Calculated properties

CHfMg2N4Ti2 (C2/m, #12) by r2SCAN -> density 6.23 g/cm³, energy above competing phases 131 meV/atom, cohesive energy 5.97 eV/atom, states at Fermi level 0.02 per eV per atom
InTe2 (I4/mcm) by r2SCAN+rVV10 -> net moment 0.00 μB per atom
B5FeMn4 (Pnma, #62) by r2SCAN -> energy of formation -0.43 eV per atom
BS2Ta2 (R-3m, #166) by r2SCAN+rVV10 -> volume 16.3 Å³ per atom
Bi2N3Sc4 (P-3m1, #164) by r2SCAN -> volume 17.2 Å³ per atom
Fe3GaSi2 (P6/mmm, #191) by r2SCAN -> shear modulus 98 GPa, Young's modulus 241 GPa
GdO6Rb3Sc2(110) (I-42d, #122) by r2SCAN (remark: perhaps lowered by a distortion) -> surface energy 0.88 J/m²
HfRe4Y(0001) (P63mc, #186) by r2SCAN -> surface energy 2.69 J/m²
Al7GaLa7O24Pb(1-10) (P1, #1) by r2SCAN -> surface energy 1.46 J/m²
La5O13Si3(10-10) (P63/m, #176) by r2SCAN -> ionization potential 4.09 eV
AuO3P (C2/c, #15), H at an interstitial site (H_i) by r2SCAN+rVV10, against HSE06's band edges -> defect's donor level, below the conduction-band bottom 2.25 eV, defect's acceptor level, above the valence-band top 0.79 eV, defect's deepest level, from the nearer band edge 0.79 eV, formation energy of interstitial H⁺ at the valence-band top 0.83 eV
Ca2FNbO4 (Pnma, #62), ion: O, by: vacancy, directions: 1 by a learned potential (on structures that it relaxed and DFT didn't) (remark: here with no correction for the supercell's size) -> migration barrier for O by vacancies along the easiest path, by a learned potential 0.54 eV
CdKP (P63/mmc, #194) by the study of doping limits (r2SCAN, against HSE06's band edges) -> n-type doping limit below the conduction-band bottom -0.70 eV
GaO4Sb (P21/c, #14) by r2SCAN+rVV10 -> mean electron mass 0.27 electron masses
CdCl2 (P42/mnm) by r2SCAN -> theoretical least direct gap 3.16 eV [experimental value: CdCl2 (R-3m): band gap 6.4 eV (single crystal, near-normal-incidence reflectance)]
C3S6Tm8 (P-31m, #162) by r2SCAN -> volume 19.5 Å³ per atom
Hg2Pd (P4/mmm, #123) by r2SCAN -> volume 22.3 Å³ per atom
monoclinic Cu2SiS3 (Cc), (010) surface, slab: large by the study of adsorption in HSE06 (starting from r2SCAN's structures) -> adsorption energy of H by HSE06 -0.93 eV
Ga3Mo2O12Y3 (Ia-3d, #230) by r2SCAN -> net moment 0.00 μB per atom
Ac2N3Os (Immm, #71) by r2SCAN+rVV10 -> bulk modulus 159 GPa
As3Ga3HgSe2Zn (P1, #1) by r2SCAN+rVV10 -> volume 23.6 Å³ per atom
ordered CdSe0.75S0.25 (I-42m, #121) by r2SCAN -> energy of formation -0.77 eV per atom
Hf4Pb2Zn (Cmmm, #65) by r2SCAN+rVV10 -> density 12.36 g/cm³, cohesive energy 5.05 eV/atom, states at Fermi level 0.734 per eV per atom
AlCa2MgO8ScSi (P21/m, #11) by r2SCAN -> net moment 0.00 μB per atom